* Ni2Nb9S6 (space group P-62m): r2SCAN+rVV10 bulk modulus B_0 130 GPa
* MoC (space group Immm): r2SCAN meta-GGA volume 10.5 A^3/atom
* BiRhHf14Ti8O48 (space group Cmm2): r2SCANh net magnetic moment μ 0.00 μB per atom
* BaSrCa5Bi2SiO6 (space group Cm): r2SCAN meta-GGA volume 20.2 A^3/atom
* Ta2O5 (space group I-4m2): r2SCAN meta-GGA ρ 7.55 g/cm^3, ΔE vs. competing phases 61 meV/atom, cohesive energy 7.33 eV per atom [experiment: Ta2O5 (phase not stated): density = 8.2 g/cm³ (given as specific gravity), cohesive energy = 7.16 eV per atom (atomization enthalpy at 298 K, from measured heats, thermochemical cycle)]
* TiPdSi (space group Pnma), (1 1 2) face: r2SCAN meta-GGA surface energy σ 2.03 J/m2
* Ba21OSe6S8F12 (space group P-31m): r2SCAN meta-GGA volume 28.4 A^3/atom
* Pt2GeSi (space group Pmc2_1): r2SCAN meta-GGA net magnetic moment μ 0.00 μB per atom
* Mg2Ti3Se8 (space group P2_13): r2SCAN+rVV10 ρ 4.51 g/cm^3, ΔE vs. competing phases 66 meV/atom, cohesive energy 4.37 eV per atom
* Ti2NF2 (space group P-3m1): r2SCAN meta-GGA net magnetic moment μ 0.00 μB per atom
* ThCuAsO (space group P4/nmm), (1 0 2) face: r2SCAN meta-GGA (remark: on (102), nearest to O) r2SCAN H2(g) dissociative chemisorption barrier 0.73 eV, kinetic barrier to dissociation of surface-bound H2 with the r2SCAN meta-GGA 0.85 eV, E_TS(H2 dissociation, r²SCAN) 0.73 eV
* SbAs3 (space group Cm): r2SCAN+rVV10 ρ 5.64 g/cm^3, ΔE vs. competing phases 27 meV/atom, cohesive energy 2.97 eV per atom
* K6Cu3MnTa2Se4S8 (space group Fddd): r2SCANh net magnetic moment μ 0.00 μB per atom
* LaOBr (space group P4/nmm), (0 0 1) face: r2SCAN meta-GGA E_vac − E_VBM 7.42 eV
* PbCu2HgTe4 (space group I-42m): r2SCAN+rVV10 shear modulus G 16 GPa, elastic modulus (E) 43 GPa
* BaTiO3 (space group P63/mmc): HSE06 hybrid DFT calculated direct band gap 3.32 eV [experiment: BaTiO3 (P4mm): smallest direct gap = 3.05 eV (298 K, optical absorption)]
* MgBe2P2 (space group P-3m1): r2SCAN meta-GGA shear modulus G 64 GPa, elastic modulus (E) 157 GPa
* YbSnCl4 (space group P2/m): r2SCAN meta-GGA net magnetic moment μ 0.00 μB per atom
* La5Si3 (space group P6_3/mcm): r2SCAN meta-GGA volume 30.2 A^3/atom [experiment: La5Si3 (I4/mcm): volume = 28.05 Å³/atom (diffraction)]
* B4 MgSe: r2SCAN meta-GGA volume 26.2 A^3/atom
* Y3Ga5O12 (space group Ia-3d): r2SCANh enthalpy of formation -2.85 eV per atom
* Hf2Al4Si2C7 (space group R-3m): r2SCAN meta-GGA volume 11.4 A^3/atom
* CaPb2MgO6 (space group Pmn2_1): HSE06 hybrid DFT calculated direct band gap 1.70 eV
* Cs2Ir5O10 (space group C2/m): r2SCAN meta-GGA shear modulus G 45 GPa, elastic modulus (E) 122 GPa
* CsMg2RhSb3O11(OH) (space group P-1), face: (0 0 1): a learned potential, on slabs that it relaxed and DFT didn't area-weighted surface energy of the Wulff shape (MLIP-relaxed slabs, no DFT relaxation) 1.03 J/m2, percentage area of the dominant form in the equilibrium habit, from slabs optimised with a machine-learned interatomic potential and not DFT 29 %, Wulff shape flatness (MLIP-relaxed slabs, no DFT relaxation) 1.06, Wulff shape elongation (MLIP-relaxed slabs, no DFT relaxation) 1.72, Wulff particle sphericity Ψ (surface slabs relaxed by a machine-learning force field, not DFT) 0.87, Wulff area fraction of {001} from slabs relaxed with a machine-learned potential and not with DFT 0.00 %
* In2SiSe4 (space group I222), (031) surface: r2SCAN+rVV10 surface energy σ 0.25 J/m2
* Mg2RhAgSb2 (space group P2_1/m), (0 0 1) face: r2SCAN meta-GGA (remark: on (001), next to Ag, Mg and Sb) kinetic barrier to dissociation of surface-bound H2 with the r2SCAN meta-GGA 0.66 eV, r2SCAN H2(g) dissociative chemisorption barrier 0.6 eV, E_ads(dissociated H2, adjacent fragments, r2SCAN) 0.18 eV, E_TS(H2 dissociation, r²SCAN) 0.60 eV
* K2La3Co8Ge8 (space group I4/mmm): r2SCAN+rVV10 ρ 6.59 g/cm^3, ΔE vs. competing phases 57 meV/atom, cohesive energy 4.53 eV per atom, density of states at the Fermi level 0.55 per eV per atom
* Hf2Zr2C2O2N (space group R-3m): r2SCAN meta-GGA shear modulus G 138 GPa, elastic modulus (E) 345 GPa
* Cs18Ti4O17 (space group P-1): r2SCAN meta-GGA shear modulus G 9 GPa, elastic modulus (E) 23 GPa
* Li3Ba5Ag2Te5F5 (space group P-4m2): HSE06 hybrid DFT net magnetic moment μ 0.00 μB per atom
* ReB3 (space group P-3m1): r2SCAN meta-GGA bulk modulus B_0 335 GPa